| Compound | Symmetry | Case | Functional | Result | observed |
|---|---|---|---|---|---|
| Ag2SiSeS2 | Cmc2_1, No. 36 | - | r2SCAN | net magnetic moment μ 0.0 μB/atom | - |
| ZrNi5 | P6/mmm | - | r2SCAN | ΔEf -0.3 eV atom⁻¹ | ZrNi5 (F-43m): formation enthalpy = -210 kJ/mol |
| CsAgZn12Al2 | P-62m, No. 189 | - | r2SCAN+rVV10 | net magnetic moment μ 0.0 μB/atom | - |
| LiCd2Zn2AlS6 | I-42d, No. 122 | - | r2SCAN+rVV10 | net magnetic moment μ 0.0 μB/atom | - |
| Ca2VWO6 | P2_1/c, No. 14 | - | r2SCAN+U | volumetric mass density 5.85 g/cm^3; decomposition energy (negative if stable) 2 meV atom⁻¹ | - |
| Ag2CdSnTe3S | Cm, No. 8 | - | the study of doping limits (r2SCAN+rVV10, against HSE06's band edges) | CBM energy minus n-type Fermi-level pinning energy 0.12 eV; Fermi-level limit for hole doping, measured upward from the top of the valence band 0.02 eV | - |
| Ti2TaO2N | Amm2, No. 38 | - | PBEsol | ΔEf -2.2 eV atom⁻¹ | - |
| LiNiSn | Pmmn, No. 59 | (011) surface, no spin | r2SCAN | WF 2.9 eV | - |
| Ag3NbSe4 | P-43m, No. 215 | - | r2SCAN+rVV10 | shear elastic modulus 10 GPa; Young's modulus of elasticity 27 GPa | - |
| Tc3CoGe4 | R3, No. 146 | - | r2SCAN | net magnetic moment μ 0.0 μB/atom | - |
| SrSn3F12 | P2_1, No. 4 | - | r2SCAN | ΔEf -3.0 eV atom⁻¹ | - |
| TiSi15C16 | P3m1 | - | r2SCANh | mean atomic volume 10 Å^3/atom | - |